Computed values

MACE-MPA-0 (machine-learned potential) gives HfSnO$_{4}$ (I4$_{1}$md) (at 15 GPa) an atomic volume of 11.9 Å³/atom.
Experiment gives AlBr3 (P21/c) a density of 3.205 g/cm³ (291 K). PBE+D3(BJ) predicts that AlBr3 (C2/m) has a volumetric mass density of 4.079 g/cc, an average nearest-neighbour interatomic distance of 2.509 angstrom, a cell parameter a of 6.339 angstrom, a b of 10.97 angstrom, a lattice parameter c of 6.572 angstrom and a conventional-cell β of 108.2 °.
DFT (PBEsol) gives ordered W$_{0.5}$Mo$_{0.5}$N (P-3m1) a volumetric mass density of 12.91 g/cc and an average nearest-neighbour interatomic distance of 2.166 angstrom.
HSE06@PBE gives Ga4SeS3 (P3m1) a calculated lowest direct bandgap of 2.233 eV.
PET-MAD-S 1.6+D3(BJ) (machine-learned potential) predicts that ordered GaTe$_{0.5}$Se$_{0.5}$ (P6$_{3}$mc) (-3% (0001) biaxial strain) (remark: without LO-TO splitting) has a highest phonon wavenumber at q = 0 (without LO–TO splitting) of 307 cm⁻¹.
DFT (PBEsol) predicts that ordered Ga$_{0.75}$Al$_{0.25}$As (Pmm2) has a volumetric mass density of 4.884 g/cc, an average nearest-neighbour interatomic distance of 2.453 angstrom, a cell parameter a of 4.011 angstrom, a b of 8.027 angstrom, a lattice parameter c of 5.659 angstrom and an average of the 4 shortest interatomic distances from the As site of 2.455 angstrom.
r2SCAN+rVV10 predicts that NbPI (P-6m2) (constrained to the NbPBr lattice) has a N(E) within ~0.2 eV of E$_{F}$ of 0.335 states/eV per atom.
DFT (PBEsol) gives LaAu (Cmcm) (-1% (001) biaxial strain) a N(E) within ~0.2 eV of E$_{F}$ of 0.714 states/eV per atom, a Fermi velocity averaged over the Fermi surface of 4.372 10⁵ m/s, a strain-induced change in total energy of 1.243 meV/atom and an average in-plane stress (tensile positive) of -0.820 GPa.
DFT (PBEsol) gives Ru$_{7}$Rh$_{3}$ (P-6m2) (+1.5% shear deformation between [1-100] and [0001]) an average nearest-neighbour interatomic distance of 2.614 angstrom, a shortest Ru–neighbor distance in the first coordination shell of 2.595 angstrom and a largest Ru–ligand distance in the first coordination shell of 2.693 angstrom.
In experiments on ZrO2 (P21/c), a = 5.147, b = 5.205, c = 5.319 Å (powder XRD, on the paper's own axes). In experiments on unstrained ZrO2 (α, P21/c), the density is 5.68 g/cm³. DFT (PBEsol) gives monoclinic ZrO$_{2}$ (-1.5% (001) biaxial strain) a cell parameter a of 5.051 angstrom, a b of 5.134 angstrom, a lattice parameter c of 5.371 angstrom, a volumetric mass density of 5.950 g/cc, an average nearest-neighbour interatomic distance of 2.059 angstrom and a shortest O–neighbor distance in the first coordination shell of 2.023 angstrom.
When unstrained TiAl3 (I4/mmm) is measured, the bulk modulus is 97 GPa (ultrasonic pulse echo). DFT (PBEsol) gives TiAl$_{3}$ (Pm-3m) (constrained to the HfAl$_{3}$ lattice) a bulk elastic modulus of 79 GPa.
hybrid DFT (HSE06) predicts that YInGa$_{2}$O$_{6}$ (R3) has a calculated E$_{g}$ of 4.19 eV.
DFT (PBE) gives MnFeNiO$_{4}$ (Imma) (at 7.5 GPa) a calculated E$_{g}$ of 0.00 eV.
DFT (PBEsol) predicts that CaCdF$_{4}$ (P4/mmm) has a lowest zone-centre optic mode frequency (negative when imaginary) of 114.1 cm⁻¹.
As measured, MnTe (P63/mmc) has an ordered moment of 4.62 μB (for Mn, at 2 K, by neutron diffraction, on a single crystal). PW91 predicts that MnTe (P6$_{3}$/mmc) has a largest local spin magnetic moment μ$_{spin}$ of 3.604 μB.
DFT (PBE) predicts that Ti$_{2}$O$_{3}$ (R-3m) (at 1.5 GPa) has a lowest zone-centre optic mode frequency (negative when imaginary) of -103.8 cm⁻¹.